Computed values

Compound & Space group & Case & Method & Remark & Result & experimental value \\
\hline
TaPd3 intermetallic & No. 194 & - & SevenNet-0 (machine-learned potential) & - & volume 15.6 Å³ per atom & TaPd3 (I4/mmm): volume 15.01 Å³/atom (diffraction) \\
Hg4CdSe2Te3 & No. 44 & - & LDA & - & formation energy -0.21 eV per atom & - \\
barium nickel oxide (BaNiO2) & No. 63 & under +1.2% shear between [001] and [010] & HSE06 & - & theoretical band gap 2.77 eV & - \\
GaAlS2Se & No. 8 & - & HSE06 & - & electron effective mass 0.26 electron masses & - \\
yttrium gold germanide (Y2AuGe) & No. 38 & - & WC & - & density of states within about 0.2 eV of the Fermi level 0.490 states/eV per atom; mean Fermi velocity 3.436 10⁵ m/s & - \\
copper niobium arsenide (Cu2NbAs2) & No. 164 & - & r2SCAN & - & density of states within about 0.2 eV of the Fermi level 0.620 states/eV per atom & - \\
AuAsO4 & No. 82 & - & RPA@r2SCAN & - & formation energy -0.77 eV per atom & - \\
Co2RhNi3Mg6 intermetallic & No. 71 & - & PBEsol & - & lowest optical phonon at the zone centre (negative if imaginary) 71.93 cm⁻¹ & - \\
Ru4NiPdAl4 intermetallic & No. 38 & - & HSE06 & - & density of states within about 0.4 eV of the Fermi level 0.681 states/eV per atom; highest zone-centre vibration of the computed cell 364.8 cm⁻¹ & - \\
zirconium hafnium nitride (Zr2HfN) & No. 71 & in the unit cell of Zr2TiN & mBEEF & - & theoretical band gap 0.00 eV & - \\
Mn6SSe2Te3 & No. 6 & - & BEEF-vdW & not the ground state; doubtful: it includes the strain energy of another functional's geometry & formation energy -0.34 eV per atom & - \\
scandium indium nitride (Sc2InN3) & No. 71 & -0.8% (010) biaxial strain & PBEsol & without LO-TO splitting & highest zone-center phonon 565 cm⁻¹ & - \\
B7N4Sb3 & I-4m2 & - & SCAN+rVV10 & - & formation energy 0.16 eV per atom & - \\
CaMg2PdPt & Cmcm & - & r2SCAN & - & formation energy -0.71 eV per atom & - \\
titanium carbide (Ti3C2) & No. 164 & - & LDA & - & volume 11.5 Å³ per atom & - \\
tetragonal diplatinum silicide & - & +1.2% (100) biaxial strain & MS1 & - & volume 15.3 Å³ per atom & unstrained Pt2Si (I4/mmm): volume 15.49 Å³/atom (diffraction) \\
lanthanum zinc silicide (LaZnSi) & No. 187 & +3% (0001) biaxial strain & PET-OMAD-S (machine-learned potential) & - & energy relative to the unstrained cell 15.01 meV/atom; mean in-plane stress, positive in tension 4.131 GPa & - \\
ZrTa3Nb4 & P4/mmm & - & HSE06 & - & formation energy 0.06 eV per atom & - \\
zirconium nitride (Zr2N) & No. 141 & (001) plane strained biaxially by +4.5%, remaining dimensions unchanged & mBEEF & - & density of states within about 0.2 eV of the Fermi level 0.499 states/eV per atom; energy relative to the unstrained cell 75.16 meV/atom; mean in-plane stress, positive in tension 14.79 GPa & - \\
wurtzite zinc telluride & No. 186 & +1.5% axial strain along [11-20] at fixed cross-section & PBEsol & - & theoretical band gap 1.18 eV & ZnTe (P63mc): band gap 2.3 eV (nanostructure, micro-photoluminescence of single nanowires at room temperature) \\
potassium phosphide (K3P) & No. 194 & (0001) plane strained biaxially by +3.6%, remaining dimensions unchanged & TPSS & - & theoretical smallest direct gap 0.276 eV & - \\
FeCoAl2 intermetallic & No. 225 & P = 15 GPa & r2SCAN & - & bulk modulus 261 GPa & - \\
strontium beryllium arsenide (Sr2BeAs2) & No. 36 & - & r2SCAN & - & volume 26.7 Å³ per atom & - \\
ZrVW2 intermetallic & No. 123 & in the unit cell of NbVW2 & r2SCAN & - & phonon-limited resistivity at 300 K 18.9 μΩ cm & - \\